Calculated properties

| Crystal | Space group | System | Method | Result | lab value |
|---|---|---|---|---|---|
| In5AlP2As4 | No. 99 | - | PBEsol | density of electronic states g(E) within roughly 0.4 eV on either side of the Fermi level 0.454 states/eV per atom | - |
| tetragonal spinel ZnV2O4 | - | (001) in-plane biaxial strain of +3% | SOGGA | density of electronic states g(E) within roughly 0.4 eV on either side of the Fermi level 0.696 states/eV per atom; maximum local spin moment 1.521 μ_B | unstrained ZnV2O4 (I41/amd): ordered moment = 0.65 μB (for V, 1.8 K, neutron powder diffraction) |